DFT results

formula, symmetry, case, theory, remark, E_form [eV atom⁻¹], experimental value
KHg4Bi3, P4/mmm, -, PET-OMat-S (machine-learned potential), -, -0.05, -
RhAgCuAl5, P3m1, -, PBEsol, -, -0.31, -
HfNbS4, P-3m1, -, r2SCAN, doubtful: it includes the strain energy of another functional's geometry, -1.48, -
Rb4ZrTiAs4, I222, -, PET-OMat-S (machine-learned potential), -, -0.65, -
gamma-Nb4N3, I4/mmm, -, MS-B86bl, -, -0.91, -
MgCd2Sn2Se5, R3m, R3m order with 30% unlike pairs, r2SCAN, -, -0.70, -
BaZrP2, P4/nmm, -, r2SCAN, -, -1.35, -
BaTiAs2, P63/mmc, -, vdW-DF2, -, -0.89, -
sodium trichloride (NaCl3), R-3m, -, PBEsol+D3(BJ), -, -1.05, -
Ba2MgSeO6, Fm-3m, -, OFR2, -, -2.15, -
Hf4BC3, Pm-3m, -, HSE06, doubtful: it includes the strain energy of another functional's geometry, -0.91, -
Zr4Ir7Ge6, Im-3m, -, PBEsol, -, -0.82, -
Pt8Al, I4/mmm, -, SCAN, doubtful: it includes the strain energy of another functional's geometry, -0.39, -
HfMn3Ga8, P3m1, -, MACE-MPA-0 (machine-learned potential), -, 0.05, -
N-niobium(V) oxide, -, -, SCAN+rVV10, doubtful: it includes the strain energy of another functional's geometry, -2.99, "Nb2O5 (high-temperature form, P2/m): formation enthalpy -454 kcal/mol (298 K)"
PtSn, Pm-3m, -, AM05, -, -0.23, "PtSn (P63/mmc): formation enthalpy -117.2 kJ/mol, or -0.6071 eV/atom (298 K, direct calorimetry)"
Hf5Ti3Cr6, Pm, -, PET-OMat-S (machine-learned potential), -, 0.10, -
Rb3CrO8, I-42m, -, PBEsol, -, -1.24, -
TiZr2S5Se, Cm, -, r2SCAN+D3(BJ), -, -1.71, -
Hf3ZrS8, R-3m, -, rev-vdW-DF2, -, -1.72, -
PdCo3SiGe3, Cm, -, r2SCAN, -, -0.12, -
ReW3S7Te, P3m1, -, rVV10, -, -0.61, -
Pd7Au2, P-31m, -, HSE06, doubtful: it includes the strain energy of another functional's geometry, -0.04, -
Sc4BiTe3, Pmmm, -, optB88-vdW, doubtful: it includes the strain energy of another functional's geometry, -1.07, -